First-principles data

formula & space group & case & method & result & experiment \\
\hline
GeSi2 & Cm & +0.75% uniaxial strain along [001] & GFN1-xTB (tight binding) & V/N 22.8 A^3/atom & - \\
S2 Zr1 & P4$_{2}$/nmc, tetragonal & - & GGA-PBEsol & V/N 20.0 A^3/atom & - \\
Ge1 Hf2 & I4/mcm, tetragonal & under biaxial strain of +2% in the (001) plane, other dimensions fixed & GGA-PBE & average nearest-neighbor distance 2.810 angstrom; shortest Hf–neighbor distance in the first coordination shell 2.884 angstrom; maximum first-shell bond length around hafnium 3.618 angstrom & - \\
Al2GaP2As & P3m1 & -3% biaxial strain in the (10-10) plane & DFT-LDA & CBM effective mass 0.34 m0 & - \\
Pb3 S2 Se1 & P-3m1, trigonal & [11-20] axis strained uniaxially by +0.75% & GGA-PBEsol & calculated E$_{g}$ 0.15 eV & - \\
Ge3 Pd2 Pt2 Si1 & Pm, monoclinic & - & DFT-LDA & DOS within ~0.2 eV of E$_{F}$ 0.257 states/eV per atom & - \\
Mo1 S2 Se6 W3 & - & ultrathin sheet, biaxial in-plane strain ε = +1% & GGA-PBEsol & calculated E$_{g}$ 1.53 eV & - \\
Ag1 Cu1 Pd1 Sn1 & R3m, rhombohedral & keeping the AgCuNiSn lattice & GGA-PBEsol & average nearest-neighbor distance 2.606 angstrom; ⟨d⟩ from the Pd site to its 14 NNs 2.863 angstrom & - \\
Sr1 Te3 Zr1 & P6$_{3}$/mmc, hexagonal & - & GGA-PBE & V/N 33.7 A^3/atom & - \\
CuAu-ordered Ga$_{0.5}$Al$_{0.5}$N & - & -1.5% biaxial strain parallel to (110) & GGA-PBE & energy relative to the unstrained structure 4.362 meV/atom; mean in-plane normal stress in the tension-positive convention -4.167 GPa & - \\
O2 Sn1 & P4$_{2}$/nmc, tetragonal & - & rigid-ion Morse (force field) & V/N 11.8 A^3/atom & O2 Sn1 (P42/mnm): volume = 11.91 Å³/atom (diffraction) \\
Cd1 S1 Se1 Zn1 & P3m1, trigonal & [0001] axis strained uniaxially by +2.4% & Stillinger-Weber (force field) & energy relative to the unstrained structure 4.350 meV/atom; uniaxial stress σ (positive in tension) 2.485 GPa & - \\
Rh1 Ru2 Ta1 & P4/mmm, tetragonal & - & BLYP & calculated E$_{g}$ 0.00 eV & - \\
Al3 N6 Sc2 Y1 & Cm, monoclinic & - & GGA-PBEsol & ⟨d⟩ from the Y site to its 4 NNs 2.192 angstrom & - \\
Ti$_{3}$C$_{2}$Ge MAX phase & - & -2.4% biaxial strain parallel to (0001) & GGA-PBE & perpendicular strain ε$_{⊥}$ along the (0001) normal 1.335 % & - \\
In4NAs3 & Amm2 & on the lattice of In4NP3 & DFT-LDA & average nearest-neighbor distance 2.332 angstrom; ⟨d⟩ from the As site to its 4 NNs 2.528 angstrom & - \\
Ca3WO6 & R-3 & - & GGA-PBEsol & lattice parameter a 9.335 angstrom; c-axis lattice parameter 10.95 angstrom; ρ$_{calc}$ 4.824 g/cm3; average nearest-neighbor distance 2.040 angstrom; shortest O–neighbor distance in the first coordination shell 1.932 angstrom; maximum first-shell bond length around oxygen 1.939 angstrom & - \\
Co2 Ni2 Pd1 Pt1 & P3m1, trigonal & [0001] axis strained uniaxially by +1.6% & SevenNet-0 (machine-learned potential) & V/N 12.8 A^3/atom & - \\
Be1 F4 Pb1 & Pnma, orthorhombic & - & HSE06@PBE & calculated E$_{g}$ 6.63 eV & - \\
Cd1 Hg1 S4 Zn2 & P3m1, trigonal & +3% biaxial strain parallel to (0001) & PET-OMAD-S (machine-learned potential) & energy relative to the unstrained structure 13.04 meV/atom; mean in-plane normal stress in the tension-positive convention 3.050 GPa & - \\
Co1 Ni1 W2 & Fm-3m, cubic & P = 6 GPa & GGA-PBEsol & DOS within ~0.2 eV of E$_{F}$ 1.502 states/eV per atom & - \\
Co6 Cu5 Ru3 & P3m1, trigonal & [0001] axis strained uniaxially by +1% & PET-OMat-S (machine-learned potential) & energy relative to the unstrained structure 0.954 meV/atom; uniaxial stress σ (positive in tension) 2.539 GPa & - \\
KNaBeF4 & P63 & - & GGA-PBEsol & CBM effective mass 0.64 m0 & - \\
ordered Ge$_{0.25}$Si$_{0.75}$O$_{2}$ & C2/m, monoclinic & [001] axis strained uniaxially by -1% & DFT-LDA & V/N 8.0 A^3/atom & - \\
In2 S4 Zn1 & I-4, tetragonal & - & GGA-PBEsol & enthalpy of formation -0.65 eV per atom & - \\
ordered In$_{0.5}$Ga$_{0.5}$P & P3m1, trigonal & - & GGA-PBEsol & lattice parameter a 3.986 angstrom; c-axis lattice parameter 6.594 angstrom; ρ$_{calc}$ 4.511 g/cm3; average nearest-neighbor distance 2.405 angstrom; shortest Ga–neighbor distance in the first coordination shell 2.357 angstrom; maximum first-shell bond length around gallium 2.416 angstrom & - \\
Bi2 Cr3 Mn3 & P-6m2, hexagonal & - & GGA-PBEsol & total magnetic moment per atom 0.80 μ_B/atom & - \\
ordered Hf$_{0.5}$Ti$_{0.5}$Si$_{2}$ & Amm2, orthorhombic & - & GGA-PBE & DOS within ~0.2 eV of E$_{F}$ 0.231 states/eV per atom & - \\
Mo2 S3 Te5 W2 & Pm, monoclinic & -1.2% biaxial strain parallel to (001) & PBE0@PBE & calculated E$_{g}$ 1.46 eV & - \\
AlTaO4 & Cmmm & - & GGA-PBE & bulk modulus B 211 GPa & - \\
WC-type VN & - & - & GGA-PBE & V/N 8.6 A^3/atom & VN (Fm-3m): volume = 8.77 Å³/atom (diffraction) \\
Al2 La3 O9 Ti1 & P4/mmm, tetragonal & [110] axis strained uniaxially by -2% & GGA-PBE & lattice parameter a 3.836 angstrom; c-axis lattice parameter 11.67 angstrom; ρ$_{calc}$ 6.409 g/cm3; average nearest-neighbor distance 2.061 angstrom; shortest La–neighbor distance in the first coordination shell 2.678 angstrom; maximum first-shell bond length around lanthanum 2.790 angstrom & - \\